Simulation summary

We ran PBE on Mn substituting for Ni (next to 12 Ni) in Fe2Ni3 (R-3m) (4.76% Mn) and found that its a is 2.514 angstrom, its cell parameter along the c axis is 31.06 angstrom, its ⟨d⟩ from the doped site to its 12 NNs is 2.530 angstrom and its per-atom volume change ΔV/V0 is 0.581 %.
We ran r2SCAN on In substituting for Cu (5-fold site) in YBa2Cu3O7 (Pmmm) (16.7% In) and found that its a is 3.855 angstrom, its unit cell dimension b is 3.940 angstrom, its cell parameter along the c axis is 11.76 angstrom, its ⟨d⟩ from the doped site to its 5 NNs is 2.080 angstrom and its per-atom volume change ΔV/V0 is 3.912 %.
When a (11-20) thin film of ZnSiPAs (approximately 8 Å thick, indexed in the unit cell of the ordered structure) is calculated with PBE, the a is 6.751 angstrom, the unit cell dimension b is 6.841 angstrom, the average nearest-neighbor distance is 2.321 angstrom and the thickness t measured between outermost atomic centres is 6.829 angstrom.
We ran PBEsol on P substituting for Ge in trigonal GeSi5 (P-3m1) (1 out of 8) and found that its a is 3.851 angstrom, its cell parameter along the c axis is 18.97 angstrom, its ⟨d⟩ from the doped site to its 4 NNs is 2.338 angstrom and its per-atom volume change ΔV/V0 is -0.640 %.
When O substituting for N (next to 6 Sc) in Sc5AlN6 (C2/m) (1 in 12) is calculated with PBE, the a is 16.29 angstrom, the unit cell dimension b is 3.138 angstrom, the cell parameter along the c axis is 5.453 angstrom, the ⟨d⟩ from the doped site to its 6 NNs is 2.271 angstrom and the per-atom volume change ΔV/V0 is -0.463 %.
When Sr substituting for Ba (site 1 of 2) in tetragonal Sn2ZrBa3O9 (P4/mmm) (1 out of 6) is calculated with PBEsol, the a is 4.152 angstrom, the cell parameter along the c axis is 12.38 angstrom, the ⟨d⟩ from the doped site to its 12 NNs is 2.906 angstrom and the per-atom volume change ΔV/V0 is -0.753 %.
When Zn substituting for Si (next to 2 Ge and 6 Ni) in Ni4Si3Ge (Pm) (8.33% Zn) is calculated with PBEsol, the a is 5.221 angstrom, the unit cell dimension b is 3.298 angstrom, the cell parameter along the c axis is 5.666 angstrom, the ⟨d⟩ from the doped site to its 8 NNs is 2.508 angstrom and the per-atom volume change ΔV/V0 is 0.412 %.
As measured, BaTiO3 (R3m) has a = 5.654, c = 6.953 Å (diffraction). We ran PBEsol on rhombohedral BTO and found that its a is 5.649 angstrom and its cell parameter along the c axis is 6.945 angstrom.
When As substituting for S (site 1 of 3) in Zn6S3SeTe2 (P3m1) (1 in 9) is calculated with PBE, the a is 4.042 angstrom, the cell parameter along the c axis is 20.11 angstrom, the ⟨d⟩ from the doped site to its 4 NNs is 2.414 angstrom and the per-atom volume change ΔV/V0 is 0.286 %.
When Cl substituting for Se (site 4 of 5) in monoclinic ordered WSe1.25Te0.75 (Cm) (1 out of 10) is calculated with PBE+D3(BJ), the a is 27.11 angstrom, the unit cell dimension b is 3.346 angstrom, the cell parameter along the c axis is 5.793 angstrom, the ⟨d⟩ from the doped site to its 3 NNs is 2.503 angstrom and the per-atom volume change ΔV/V0 is -0.537 %.
When an atomically thin sheet of WSe2 (tungsten diselenide) is calculated with LDA, the a is 3.247 angstrom and the thickness t measured between outermost atomic centres is 3.330 angstrom.
We ran PBEsol on rhombohedral Co3MnSi4 (R3) and found that its a is 6.248 angstrom, its cell parameter along the c axis is 7.638 angstrom, its crystallographic density Dx is 6.637 g/cm³, its average nearest-neighbor distance is 2.282 angstrom and its Mn–neighbour distance averaged over the 13 closest atoms is 2.529 angstrom.